[PET-OMat-S (machine-learned potential)] V3PdCu (space group I4mm): arithmetic mean of the Voigt and Reuss shear moduli = 49.95 GPa, E_Hill = 136.9 GPa, elastic stiffness c11 = 229.2 GPa, elastic stiffness c12 = 157.7 GPa, elastic stiffness c13 = 143.6 GPa, elastic stiffness c33 = 234.5 GPa
[HSE06] TaW6Nb (space group P4/mmm): ΔHf = -0.08 eV/atom
[r²SCAN] Ti2GeSiO8 (space group I-4), at the lattice parameters of Zr2GeSiO8 (remark: doubtful): hole conductivity effective mass (directional harmonic mean) = 1.880 m₀
[GGA-PBEsol] YScGe2O7 (space group C2): hole conductivity effective mass (directional harmonic mean) = 1.886 m₀, arithmetic mean of the Voigt and Reuss shear moduli = 41.06 GPa, E_Hill = 111.5 GPa, polycrystalline Poisson's ratio ν (Hill average) = 0.358, polycrystalline P-wave velocity = 6.398 km s⁻¹
[GGA-PBEsol] CoPt3Mn4 (space group C2/m) (remark: not the ground state): electronic density of states near the Fermi level (within about 0.2 eV) = 1.090 states/eV per atom, spin polarisation in the vicinity of the Fermi level = 21.40 %, largest on-site spin moment = 3.304 μB
[GGA-PBEsol] Ba2Bi2O5 (space group P2_1/c), +0.75% [010] uniaxial strain: cell volume per atom = 18.4 Å3/atom
[GGA-PBEsol] ScTaO4 (space group P1): hole conductivity effective mass (directional harmonic mean) = 2.342 m₀, energy relative to the ordered P2/c structure = 38.54 meV per atom
[PET-OMat-S (machine-learned potential)] Ca2LiGa3Al4 (space group P-4m2): cell volume per atom = 20.3 Å3/atom
[GGA-PBEsol] Mn4Co8ZnIn3 (space group Pm-3m), biaxial ε∥ = +1%, (110) plane: mass density = 9.173 g/cm³, average distance from each atom to its closest neighbor = 2.471 angstrom, smallest first-neighbour distance of manganese = 2.476 angstrom, longest Mn bond length in the first coordination shell = 2.938 angstrom, strain along the (110) plane normal = -0.733 %
[rSCAN] Hg5SeTe4 (space group I-4m2): theoretical VBM–CBM gap = 0.00 eV
[r²SCAN+D3(BJ)] Nb2Pt2S7Te (space group Pm): theoretical lowest direct bandgap = 0.525 eV
[rev-vdW-DF2] TiPt2Se4Te2 (space group Cm): electronic density of states near the Fermi level (within about 0.2 eV) = 0.309 states/eV per atom
[evGW@r²SCAN] AgNCO (space group R3m), at the lattice parameters of NaNCO: theoretical VBM–CBM gap = 4.66 eV
[GGA-PBEsol] Pd5Au (space group Cmmm): cell volume per atom = 14.9 Å3/atom
[r²SCAN+SOC] Nb3V2W3 (space group Immm): cell volume per atom = 16.0 Å3/atom
[rev-vdW-DF2] LaH2Br (space group R-3m) (remark: doubtful: two programs disagree under rev-vdW-DF2): hole conductivity effective mass (directional harmonic mean) = 0.605 m₀
[HSE03] YFe2NiGa4 (space group R-3m): electronic density of states near the Fermi level (within about 0.2 eV) = 0.355 states/eV per atom, spin polarisation in the vicinity of the Fermi level = -4.65 %, largest on-site spin moment = 2.887 μB
[GGA-PBEsol] Al5N3PAs (space group C222): electronic density of states near the Fermi level (within about 0.4 eV) = 0.056 states/eV per atom, energy relative to the ordered Imm2 structure = -0.443 meV per atom
[LDA] Pd2Si (space group P-62m): cell volume per atom = 13.6 Å3/atom [measured: volume 13.94 Å³/atom (diffraction)]
[r²SCAN] Al4B2P5Sb (space group P3m1): mass density = 3.013 g/cm³, average distance from each atom to its closest neighbor = 2.210 angstrom, lattice parameter a = 3.709 angstrom, c-axis length = 18.79 angstrom, avg. 1NN shell distance (Al site) = 2.364 angstrom
[HSE06+D3(BJ)] C4H9P7 (space group P2_1/m): ΔHf = 0.24 eV/atom
[HSE06] NaHoO2 (space group R-3m): net spin moment = 1.00 μ_B/atom
[LDA] Ti2I5Br (space group Amm2): cell volume per atom = 30.1 Å3/atom
[optB88-vdW] RbNCO (space group R3m): cell volume per atom = 22.8 Å3/atom